Simulation summary

Calculations on the (100) facet of orthorhombic germanium disulfide (GeS2) in Fdd2, no. 43 (6.4 Å thick) with r²SCAN yield a surface energy of 0.46 J/m2. Calculations on TiV3N4 in Pm-3m with PBEsol yield a density of states within about 0.4 eV of the Fermi level of 0.742 states/eV per atom and a highest zone-centre vibration of the computed cell of 597.9 cm⁻¹. With HSE06, we obtain for the (110) surface of ScInZnSe3 in Cmcm (11.2 Å film) a theoretical smallest direct gap of 2.483 eV. Calculations on the (100) facet of tetragonal manganese aluminum silicide Mn2AlSi in I4/mmm, no. 139 (5.6 Å thick) with r²SCAN yield a theoretical band gap of 0.00 eV. Calculations on cadmium at the zinc position (CdZn) (next to 4 S) in tetragonal Zn3S2Se in I-4m2, no. 119 (site fraction 1/15) with HSE06 yield a theoretical widest gap near the Fermi level of 2.838 eV and a theoretical gap between filled and empty levels of 2.838 eV. Calculations on orthorhombic Sc4CS3 in Cmmm, no. 65 with HISS yield an elastic Debye temperature of 637.4 K. With vdW-DF, we obtain for trigonal calcium manganese fluoride CaMnF6 in P312, no. 149 a largest spin moment on one atom of 2.657 μB. Calculations on the (110) facet of monoclinic WPt3Ni intermetallic in C2/c, no. 15 (8.4 Å thick) with BEEF-vdW yield a work function of 5.24 eV. With LDA, we obtain for SrLaSi4 in I-4m2 (remark: doubtful: it includes the strain energy of another functional's geometry) a formation energy of -0.58 eV/atom. Calculations on Hf7ZrSi2C4 in Cm with PBEsol yield a formation energy of -0.86 eV/atom. With HSE06, we obtain for the (100) facet of tetragonal ordered Cd0.8Zn0.2Te in I-4, no. 82 (20.2 Å thick) an ionization potential of 5.64 eV. With HSE06, we obtain for the (110) facet of monoclinic ordered W0.6Mo0.4Ge0.4Si1.6 in C2/m, no. 12 (7.8 Å thick) a work function of 4.49 eV. Calculations on carbon at the nitrogen position (CN) in orthorhombic HfLaNO2 in I212121, no. 24 (site fraction 1/6) with PBEsol yield a substitution energy of 4.50 eV. With r²SCAN, we obtain for a neutral interstitial boron atom (B_i) in tetragonal Hf2MoRu intermetallic in P4/mmm, no. 123 (32 atoms per supercell) a largest shift of a host atom of 0.467 Å. Calculations on yttrium at the calcium position (YCa) in cubic Ca2PtAu intermetallic in Fm-3m, no. 225 (site fraction 1/16) with HISS yield a density of states within about 0.4 eV of the Fermi level of 0.396 states/eV per atom. With BLYP, we obtain for orthorhombic TaHf3SiC in Aem2, no. 39 (remark: doubtful: it includes the strain energy of another functional's geometry) a formation energy of -0.31 eV/atom. Calculations on a nanosheet of monoclinic titanium zirconium molybdenum selenide Ti2ZrMoSe8 in C2/m, no. 12 (1L) with r²SCAN+rVV10 yield a magnetic moment of 0.18 μB/atom. Calculations on the (10-10) facet of hexagonal HfPdIn intermetallic in P-62m, no. 189 (13.1 Å thick) with HSE06 (remark: doubtful: it includes the strain energy of another functional's geometry) yield a surface energy of 1.80 J/m2. With PBEsol, we obtain for hafnium at the titanium position (HfTi) in trigonal Ti2WRu6Al3 intermetallic in P-3m1, no. 164 (site fraction 1/6) a density of states within about 0.4 eV of the Fermi level of 0.508 states/eV per atom. Calculations on In2GaNSb2 in P3m1 with PBEsol yield a density of states within about 0.2 eV of the Fermi level of 0.234 states/eV per atom, a shear modulus (Hill average) of 21.25 GPa, a Young's modulus (Hill average) of 56.57 GPa, an elastic constant C11 of 81.31 GPa, an elastic constant C12 of 40.07 GPa and an elastic constant C13 of 37.96 GPa. Calculations on a neutral interstitial fluorine atom (F_i) in trigonal CsGeO6I in P312, no. 149 (27 atoms per supercell) with B1WC yield a theoretical widest gap near the Fermi level of 3.144 eV, a theoretical gap between filled and empty levels of 0.771 eV, a net spin moment of the cell of 1 μB and a largest spin moment on one atom of 0.622 μB. With SevenNet-l3i5 (machine-learned potential), we obtain for TiCu2Al in Fm-3m a formation energy of -0.32 eV/atom. With vdW-DF-cx, we obtain for a neutral selenium-site vacancy (VSe) in rhombohedral nickel selenide Ni2Se3 in R-3c, no. 167 (Ni-rich limit, 30-atom supercell) (remark: doubtful: it includes the strain energy of another functional's geometry) a formation energy of 1.39 eV. Calculations on BaBiBO4 in C2/m with PBEsol yield a bulk modulus of 52 GPa. Calculations on a nanosheet of monoclinic ScSbSe3 in P21/m, no. 11 (1L) with r²SCAN+D3(BJ) yield an electron affinity of 4.57 eV. With PBEsol, we obtain for inverse Heusler Fe2CoSi in F-43m a magnetic moment of 1.21 μB/atom. Measurements on it find a saturation moment per atom of 1.3 μB (polycrystal, 1.8 K, SQUID magnetometry). Calculations on a slab model of the (001) surface of NiCu3 intermetallic (~13 Å thick ({10-10} of the parent hexagonal lattice)) with PBEsol yield a work function of 4.91 eV. Calculations on orthorhombic platinum silicide PtSi2 in Pnnm, no. 58 with LDA yield a density of states within about 0.2 eV of the Fermi level of 0.342 states/eV per atom. Calculations on platinum at the germanium position (PtGe) in cubic chromium germanide Cr3Ge in Pm-3n, no. 223 (site fraction 1/8) with r²SCAN yield a density of states within about 0.4 eV of the Fermi level of 0.748 states/eV per atom. Calculations on a neutral As-on-Sn antisite in SnAs in I4mm (32-atom cell, Sn-rich) with HSE06 (remark: doubtful: it includes the strain energy of another functional's geometry) yield a formation energy of 0.74 eV. With HSE06, we obtain for rhombohedral tantalum niobium tungsten carbide Ta2NbWC3 in R3m, no. 160 a density of states within about 0.4 eV of the Fermi level of 0.295 states/eV per atom. With LDA, we obtain for trigonal scandium carbide Sc3C2 in P-3m1, no. 164 a density of states within about 0.4 eV of the Fermi level of 0.463 states/eV per atom.